Calculated properties

Calculations on cubic strontium disilicide (biaxially strained by -3% in the (111) plane) with r²SCAN yield a volume of 22 Å³ per atom. As measured, unstrained SrSi2 (P4332) has a volume of 23.26 Å³/atom (diffraction). With SevenNet-l3i5 (machine-learned potential), we obtain for CdMnTe2 (space group R3m) (remark: not the ground state) a volume of 34 Å³ per atom. Calculations on MoSSe (space group P-3m1) (P-3m1 order with 25% unlike pairs) with GFN1-xTB (tight binding) (remark: doubtful: it relaxed to a cell whose proportions differ from the given one's by over 8%) yield a volume of 19 Å³ per atom. With GGA-PBEsol, we obtain for SiGe3O8 (space group Immm) (at 4.5 GPa) a volume of 9 Å³ per atom.